Computed values

InSb-I was studied in PET-MAD-S 1.6 (machine-learned potential), where its total-energy difference E − E_C2/m equals -366.6 meV/atom.
Ti4PbSb in P-6m2 was studied in DFT-PBEsol, where its E_form equals -0.28 eV/atom.
Within DFT-r2SCAN, Zr5Cu3 in P4/mmm (+1% biaxial strain in the (001) plane) is found to have a cell volume per atom of 18.9 A^3/atom.
Within DFT-HSE06, KFeSe2 in C2/c (+1.5% biaxial strain in the (001) plane) is found to have a calculated direct gap Eg,dir of 2.241 eV and a largest atomic spin magnetic moment of 3.629 μ_B. Measurements on unstrained KFeSe2 (C2/c) find an ordered moment of 3 μB (powder, for Fe, neutron diffraction).